Calculated properties

InVO4-III, at p = 10 GPa by hybrid DFT (HSE06) (remark: doubtful: two programs disagree under PBEsol) → lattice constant a 5.700 Å, lattice parameter b 7.970 Å [measured: InVO4 (Cmcm): a = 5.765, b = 8.542, c = 6.592 Å (on the paper's own axes)]
C6H12Cl2HgN4Te3 (P-1) by r2SCAN+D3(BJ) → E_form -0.1 eV atom⁻¹
ScTl3C3 (P63/mmc) by DFT (PBEsol) → mean density of states in a window of roughly ±0.4 eV centred on EF 0.214 states/eV per atom, Voigt–Reuss–Hill shear modulus 43.34 GPa, VRH-averaged elastic modulus E 112.5 GPa, elastic tensor component C11 192.2 GPa, elastic tensor component C12 102.5 GPa, elastic tensor component C13 51.04 GPa
V4SeS3Te4 (Cm) by r2SCAN+D3(BJ) → E_form -0.7 eV atom⁻¹
Sn2Cd3S3Se2 (Imm2) by MACE-MPA-0 (machine-learned potential) → lowest zone-centre optic mode frequency (negative when imaginary) -39.08 cm-1
Ca2HfTiO6 (I4/m), +2.4% uniaxial deformation along [100], cell otherwise fixed by DFT (PBEsol) → strain energy 5.162 meV/atom, stress along the uniaxial loading direction (positive for tension) 6.124 GPa
MnFe3 (Pmma) by MACE-MPA-0 (machine-learned potential) → bulk elastic modulus 128 GPa
Cd5Hg3S8 (P3m1), -0.8% biaxial strain in the (11-20) plane by PET-OMat-S+D3(BJ) (machine-learned potential) → average volume per atom 25 Å³ per atom
Pb2TiO4 (I4/mmm), at p = 12 GPa by SevenNet-l3i5 (machine-learned potential) → average volume per atom 13 Å³ per atom
Sc2BiSbS6 (Cm), in the Sc2BiSbSe6 lattice by rVV10 → harmonic average of the effective mass of holes over crystal directions 0.827 m0
TiSe2 (P63mc) by rev-vdW-DF2 → bulk elastic modulus 36 GPa
AgHgSI (Pmma), +2.4% (001) biaxial strain, out-of-plane dimension fixed by LMBJ → average electron effective mass 0.38 m0